First-principles data

According to MACE-MPA-0+D3(BJ) (machine-learned potential), InGa2N3 (Cm) has a mean atomic volume of 12.7 A^3/atom.
According to r2SCAN, PdTe2 (111) (Pa-3) (d_slab = 3.8 Å) has a mean nearest-neighbor separation of 2.879 Å, an extent of the slab's atomic coordinates along the surface normal of 1.846 Å and a shortest interatomic distance of 2.879 Å.
According to PBE, Ge3C (11-20) (P3m1) (d_slab = 3.6 Å) has an ionization energy of 4.63 eV.
According to PBEsol, neutral In_i in YInN2 (P4/mmm) (periodic cell with 32 atoms) has a largest host-atom relaxation distance of 0.753 Å.
Measurements on the (10-10) surface of ZnO (P63mc) find an ionisation energy of 7.82 eV ((10-10) face). At the r2SCAN level, ZnO (10-10) (d_slab = 11.2 Å) shows an ionization energy of 5.98 eV.
According to r2SCAN, neutral Li_i in BaLiAgGeSe4 (I-4) (periodic cell with 32 atoms) has a calculated widest band gap in the vicinity of the Fermi level of 1.102 eV and a calculated gap between the highest occupied and lowest unoccupied levels of 0.000 eV.
According to r2SCAN, a neutral O vacancy (6-fold site) in Ba2CaWO6 (I4/m) (30-atom cell) has a largest host-atom relaxation distance of 0.120 Å.
According to HSE06@PBE, neutral V_Si (site 2 of 2) in ordered Ge0.25Si0.75O2 (P-4) (periodic cell with 24 atoms) has a calculated widest band gap in the vicinity of the Fermi level of 2.958 eV, a calculated gap between the highest occupied and lowest unoccupied levels of 2.539 eV, a net μ_spin per cell of 4 μB and a largest single-site spin moment (m_max) of 0.503 μB.
At the PBE level, Ti6AlTlN2 (Fm-3m) shows a formation energy per atom of -0.84 eV/atom.
According to PBE, neutral V_Pd in PdNiSi2 (P21/m) (periodic cell with 32 atoms) has a mean outward displacement of first-shell atoms from the defect site of -0.093 Å and a largest host-atom relaxation distance of 0.231 Å.
According to r2SCAN, neutral Sn_i in Sn4As3 (R-3m) (periodic cell with 28 atoms) has a largest host-atom relaxation distance of 0.317 Å.
At the r2SCAN+rVV10 level, a two-dimensional (2D) nanosheet of GeSb2SeTe3 (R3m) (1-layer) (remark: doubtful) shows an electron affinity (EA) of 4.04 eV.